When Ba2CoSi2O7 (P-421m) is measured, the volume is 14.85 Å³/atom (293 K, diffraction). Within r2SCANh, melilite-type Ba2CoSi2O7 is found to have a volume of 15.2 Å³/atom. Within r2SCAN+rVV10, Hf2Sb3Te (space group P4mm, No. 99) is found to have a volume of 24.3 Å³/atom. Y3InO6 (space group R-3) was studied in r²SCAN, where its volume equals 14.5 Å³/atom. When MoCl5 (C2/m) is measured, the volume is 25.90 Å³/atom (diffraction). Within r2SCAN+U+rVV10, alpha-MoCl5 (space group C2/m) is found to have a volume of 25.1 Å³/atom. Within HSE, Er2GeO5 (space group C2/c, No. 15) is found to have a volume of 14.5 Å³/atom. Sr2OTe (space group P4/nmm, No. 129) was studied in r²SCAN, where its volume equals 31.2 Å³/atom. Within r²SCAN, Li3Ni2Al4 (space group P-3m1, No. 164) is found to have a volume of 12.8 Å³/atom. Within r²SCAN, Ca6Pd5 (space group I4/mmm, No. 139) is found to have a volume of 23.4 Å³/atom. Zn16CrHf7O32 (space group C2/m, No. 12) was studied in r²SCAN, where its volume equals 12.5 Å³/atom. Experimentally, CaTe3O8 (C2/c) has a volume of 13.37 Å³/atom (diffraction). CaTe3O8 (space group C2/c) was studied in HSE, where its volume equals 13.6 Å³/atom. Ba2Pd9Sb3 (space group C2/c, No. 15) was studied in r²SCAN, where its volume equals 20.4 Å³/atom. Within r²SCAN, NaTa4O8 (space group Cm, No. 8) is found to have a volume of 12.1 Å³/atom. Cu8RhB8C31N32 (space group P1, No. 1) was studied in r²SCAN, where its volume equals 15.6 Å³/atom. Within r²SCAN, Ru3Pd (space group Fm-3m) is found to have a volume of 14.3 Å³/atom. Within r²SCAN, Zr3TiO (space group Pm-3m, No. 221) is found to have a volume of 17.9 Å³/atom. Within r²SCAN, MnPt4Cu3 (space group I4/mmm, No. 139) is found to have a volume of 13.8 Å³/atom. Within r²SCAN, Hf2CoP (space group P21/m, No. 11) is found to have a volume of 16.0 Å³/atom. Nb8W (space group I4/mmm) was studied in r²SCAN, where its volume equals 17.8 Å³/atom. Within r²SCAN, V2SiO5 (space group P-1, No. 2) is found to have a volume of 10.3 Å³/atom. Ca7Ag16BSe16 (space group Cm, No. 8) was studied in r2SCANh, where its volume equals 23.2 Å³/atom. Li5Sr2Pd5 (space group Pmmm, No. 47) was studied in MS2, where its volume equals 17.8 Å³/atom. Ag18Bi5GaSe18 (space group P3, No. 143) (treated as non-magnetic) was studied in r2SCAN+rVV10, where its volume equals 24.2 Å³/atom. In the lab, Sr3Ga3TaSi2O14 (P321) shows a volume of 13.15 Å³/atom (diffraction). langasite-type Sr3Ga3TaSi2O14 was studied in r²SCAN, where its volume equals 13.2 Å³/atom. In the lab, As2O3 (P21/c) shows a volume of 16.34 Å³/atom (298 K, diffraction). Within r2SCAN+U, claudetite II (As2O3) (space group P21/c) is found to have a volume of 16.3 Å³/atom.